Calculated properties

SrCa2WO6 (R3) | r2SCAN | hole effective mass in the ab plane: 11 mₑ | c-axis hole effective mass: 13 mₑ
tetragonal Zr4AuZn intermetallic (P4/mmm) | r2SCAN | DOS at the Fermi level (SOC included): 0.76 per eV per atom
trigonal Ba3PoSe2 (P-3m1) | r2SCAN+rVV10 | mean Bader basin volume V_Bader of Ba: 29.2 Å³ | mean Bader basin volume V_Bader of Po: 56.6 Å³ | mean Bader basin volume V_Bader of Se: 44.9 Å³
monoclinic manganese iron chloride MnFeCl4 (C2/m) | r2SCAN+U+rVV10 | electron effective mass: 2.40 mₑ
monoclinic rubidium tantalum selenide RbTa2Se4 (C2/m) | r2SCAN+rVV10 | Ta quadrupolar coupling constant C_Q (absolute value): 690 MHz | frequency of the uppermost Ta NQR line: 142 MHz
tetragonal Pd4Cu4Zn intermetallic (I4/mmm) | r2SCAN | calculated band gap: 0.0 eV
tetragonal ZrTi5Zn4 intermetallic (P4/mmm) | r2SCAN | real part ε_1 of the complex permittivity for 633 nm light: -1.7 | imaginary dielectric function ε_2(633 nm): 23
triclinic C15H14BrNO3 (P-1) | r2SCAN+rVV10 | Br quadrupolar coupling constant C_Q (absolute value): 560 MHz | frequency of the uppermost Br NQR line: 280 MHz
tetragonal Ba2HCl2F (P4/nmm) | r2SCAN | formation energy relative to the convex hull: 0.0 meV/atom | E_coh per atom: 4.40 eV/atom | density: 4.33 g cm⁻³
β-VO(PO4) | r2SCAN | atomic volume: 12 Å3/atom [lab value: volume = 11.87 Å³/atom (diffraction)]
triclinic Li4V3(CO3)6 (P-1) | r2SCAN+U | closest C–O contact distance: 1.26 angstrom | closest Li–O contact distance: 1.89 angstrom | closest V–O contact distance: 2.02 angstrom
monoclinic Sc4As2PSe (P2/m) | r2SCAN | elastic tensor component C11: 178 GPa | elastic tensor component C12: 47.1 GPa | elastic tensor component C13: 58.4 GPa | elastic tensor component C22: 177 GPa | elastic tensor component C23: 59.1 GPa | elastic tensor component C33: 165 GPa